Simulation summary

NaNbSe2 (space group P6_3/mmc); strained cells' stresses (r²SCAN+rVV10); input longitudinal modulus for the AMSET calculation: 134 GPa
Ca2ScNbO6 (space group P2_1/c); DFT-r2SCAN; volume: 12.2 Å^3/atom
NiGeTeO6 (space group P312), temperature: 300, mass of: Ge, mass: 47.9; Boltzmann equation in r²SCAN+U, with Ge's mass set to 47.9; average frequency-normalised phonon broadening at 300 K from Boltzmann transport in r2SCAN+U with a modified mass for one element: 1.01 %; fraction of κ_L due to wave-like tunneling at 300 K from the r2SCAN+U Boltzmann transport equation with one element's atomic mass altered: 1.48 %; relative contribution of four-phonon processes to the scattering of heat-carrying modes at 300 K, from the r²SCAN+U Boltzmann transport equation with the atomic mass of one element modified: 4.2 %; phonon mean free path at 50% cumulative lattice thermal conductivity at 300 K (BTE, r2SCAN+U, one element's mass changed): 53.9 nm
Na2Mn3O7 (space group P-1); DFT-r2SCAN; volume: 11.2 Å^3/atom [experiment: volume = 11.43 Å³/atom (diffraction)]